Calculated properties

r2SCAN+SOC gives Li6AsBi (P-6m2) a heat of formation of -0.7 eV atom⁻¹.

SevenNet-l3i5 (machine-learned potential) predicts that ordered In0.5Ga0.5P (Cmmm) has a volume per atom of 25 Å³/atom.

DFT-HSE06 gives KMg4As3 (R-3m) (on the lattice of KMg4Sb3) a wavenumber of the lowest-lying optical phonon at the Brillouin zone centre (negative if imaginary) of 42.44 cm-1.

DFT-HSE06 gives HfZrIn (P4/nmm) an average DOS within approximately ±0.2 eV of the Fermi level of 0.661 states/eV per atom.

DFT-HSE06 gives ordered TaTiGe0.5Si0.5 (P4mm) (same cell size and shape as Zr2Ti2GeSi) a calculated energy gap of 0.0 eV.

DFT-HSE06 predicts that RbZnAs (P63/mmc) has a volume per atom of 29 Å³/atom.

DFT-PBEsol predicts that Au3Zn2Al (Cmmm) (pressurized to 10 GPa) has an average DOS within approximately ±0.2 eV of the Fermi level of 0.201 states/eV per atom.

DFT-PBEsol predicts that ordered Mg0.5Hg0.5PbAs1.5P0.5 (P1) has a wavenumber of the lowest-lying optical phonon at the Brillouin zone centre (negative if imaginary) of 30.98 cm-1.

DFT-HSE06 gives PtHg5 (Cmmm) (remark: doubtful: it relaxed to a cell whose proportions differ from the given one's by over 8%) a volume per atom of 21 Å³/atom.

Stillinger-Weber (force field) gives ZnCd5S4Te2 (P1) a bulk modulus of 59 GPa.

r2SCAN0 gives ScKS2 (R-3m) a calculated energy gap of 3.8 eV.

HSE06+D3(BJ) gives 1T-TiTe2 (P-3m1) (+1% uniaxial strain along [1-100]) a calculated energy gap of 0.0 eV. Measurements on unstrained TiTe2 (P-3m1) find a band gap of 0 eV (metallic, no gap).